DFT results

| formula | space group | case | method | result | experimental value |
|---|---|---|---|---|---|
| ordered KTa0.5Nb0.5O3 | Pmm2 | - | SevenNet-l3i5 (machine-learned potential) | average volume per atom 13 Å3/atom | - |
| SrSnO3 (strontium stannate) | Pm-3m | at 20 GPa | rigid-ion Morse (force field) | average volume per atom 12 Å3/atom | SrSnO3 (Pnma) at ambient pressure: volume 13.07 Å³/atom (diffraction) |
| FeCoB2 | I-4m2 | -0.5% uniaxial strain along [100] | PET-OMat-S (machine-learned potential) | strain energy per atom 0.168 meV/atom; σ (uniaxial, tension positive) -1.355 GPa | - |
| RuNiGe4 | R-3m | +1% biaxial strain in the (10-10) plane | r2SCAN | density of states within about 0.2 eV of the Fermi energy 0.445 states/eV per atom; strain energy per atom 1.198 meV/atom; mean in-plane stress (negative in compression) 1.391 GPa | - |